Simulation summary

compound	space group	case	method	remark	result	experiment
AgTe2	Pa-3	-	r²SCAN	-	elastic shear modulus 16 GPa; elastic modulus (E) 43 GPa	-
TaSe	R-3m	(0001) surface	r²SCAN+D4	-	WF 4.93 eV	-
KNbO(P2O7)	P2_1/c	-	r²SCAN	-	low-frequency dielectric constant 8.2	-
SrWN3	P2_1/c	-	r²SCAN+rVV10	-	elastic shear modulus 30 GPa; elastic modulus (E) 76 GPa	-
1:2 ordered perovskite barium calcium niobate	-	-	r²SCANh	-	formation energy per atom -3.26 eV per atom	-
Zr5Sn3O	P6_3/mcm	-	r²SCAN, from the optical spectrum	-	intraband plasma frequency 2.84 eV	-
SrI4	C2/m	-	r²SCAN	-	elastic shear modulus 3 GPa; elastic modulus (E) 9 GPa	-
Dy2Fe15Co2C	C2/m	(010) face	r²SCAN	-	surface energy γ 2.09 J/m2	-
CdZn4Se5	I-4	temperature: 300	r²SCAN+rVV10	-	max. principal κL (300 K, BTE, r2SCAN) 8.51 W m-1 K-1; r2SCAN-BTE orientationally averaged lattice thermal conductivity at 300 K in the isotopically pure limit 8.52 W m-1 K-1; 4-phonon to total scattering rate ratio for heat-carrying modes (phonon BTE, r2SCAN, 300 K) 14.7 %; phonon mean free path at 50% cumulative lattice thermal conductivity at 300 K (BTE, r2SCAN) 207.0 nm; phononic thermal conductivity κph parallel to the crystallographic a axis at 300 K from the BTE at the r2SCAN level 8.51 W m-1 K-1; lattice thermal cond. κ_latt ∥ b (T = 300 K, r2SCAN, Boltzmann eq.) 8.51 W m-1 K-1	-
Ag2MgSnTe4	I-42m	-	r²SCAN	-	calculated energy gap 0.40 eV	-
CsNdCdTe3	Cmcm	-	HSE06	4f levels left out	calculated energy gap 2.14 eV	-
BaMnP2O7	P21/c	-	r²SCAN+U	-	net spin moment 0.00 μB/atom	-
NdCoSi2	Cmcm	-	linear response in r²SCAN	-	total EPC strength 0.59	-
Hg2TeO4	C2/c	-	r²SCAN+rVV10	-	mean atomic volume 16.5 Å³/atom	-
Mn5O8	C2/m	-	PBEsol with ACBN0's U's	-	average p-shell U value of the most electronegative anion from the ACBN0 functional 5.7 eV	-
Ga4As3P	P-43m	-	HSE06	-	calculated Eg (direct) 1.76 eV	Ga4As3P (alloy, F-43m): band gap = 1.72 eV (film, photoluminescence)
titanium aluminum carbide 312 MAX phase	-	-	r²SCAN	-	B0 169 GPa	bulk modulus = 156 GPa (MAX phase)
Zr3Cu4Ge2	P-62m	-	phonons alone in r²SCAN, at 300 K	-	conduction-electron mean free path at 300 K calculated with r2SCAN plus any correction for spin-orbit interaction 5.3 nm; phonon-limited electrical resistivity at 300 K 77.25 micro-ohm cm	-
tricalcium tungstate	R-3	-	the Bethe-Salpeter equation (on r²SCAN's bands)	-	Eb^BSE (lowest singlet exciton) 1.602 eV; exciton singlet–triplet splitting 319.1 meV; energy spacing from the lowest singlet exciton (S1) to the first nondark one 439 meV; energy of the first bright exciton relative to the lowest singlet exciton 572 meV	-
Ag25Bi3O18	P-3	gap: own, wavelength: 248, period: 100, width: 30, height: 150	Meep, on r²SCAN+rVV10	-	extinction ratio of the wire-grid polariser at a wavelength of 248 nm 24.4 dB; wire grid polarizer transmission (248 nm) 44 %	-
Bi2Si2O7	C2/m	-	r²SCANh	-	calculated Eg (direct) 3.49 eV; calculated SOC-corrected band gap 2.97 eV; mass per unit volume 6.42 g/cc; signed distance to the hull of all other phases (positive above) 60 meV atom⁻¹	-
MgIn2Bi	P4/mmm	-	r²SCAN+rVV10	-	formation energy per atom -0.04 eV per atom	-
PaN	Fm-3m	-	r²SCAN	-	width of the photon-energy range with indefinite permittivity 0.00 eV; CIE 1976 a,b chroma 27; L* 75; redness (a*) 4; yellowness (b*) 27; minimum plasma energy over polarizations 4.61 eV	-
Y7In3N2	I4/mmm	-	HSE06	-	calculated energy gap 0.00 eV	-
Ag2HgSiTeSe3	Cm	-	r²SCAN	-	e-ph coupling parameter for 0.1 doped holes per atom using the r²SCAN functional 0.41; Allen–Dynes log-average phonon frequency (0.1 holes/atom, r2SCAN) 5.3 meV; superconducting Tc from an anisotropic r2SCAN calculation at a hole concentration of 0.1 per atom 0.2 K; superconducting critical temperature Tc at a hole concentration of 0.1 per atom in r2SCAN 0.2 K	-
Mg2InPN4	Pmn2_1	-	r²SCAN	-	hydrostatic piezoelectric strain constant 0.1 pC/N; minimum principal strain per unit electric field along the polar axis -3.26 pC/N; maximum shear-mode piezoelectric charge coefficient 8.4 pC/N; largest squared coupling factor of the thickness-shear mode 7.4 %	-
chalcopyrite silver thiogallate	-	-	r²SCAN	-	low-frequency dielectric constant 9.0	static permittivity = 8.41 (average over crystal directions)
Sc3BO6	Cmc2_1	-	HSE06	-	calculated Eg (direct) 5.70 eV; mass per unit volume 3.99 g/cc; signed distance to the hull of all other phases (positive above) 61 meV atom⁻¹	-
Sc4ZnS2	Cmcm	-	r²SCAN	-	B0 88 GPa	-
CuHgMn2O6	C2/m	-	r²SCAN+U	-	B0 50 GPa	-
Zr3GeO8	I-42m	-	PBE0	-	net spin moment 0.00 μB/atom	-
Hf3AlC	Cmcm	-	r²SCAN, intrinsic part, bands filled at 300 K	-	collinear spin Hall conductivity from r2SCAN with spins parallel to the spin current 24 ħ/e S/cm; spin-Hall conductivity (SHC) at the r²SCAN level -133 ħ/e S/cm	-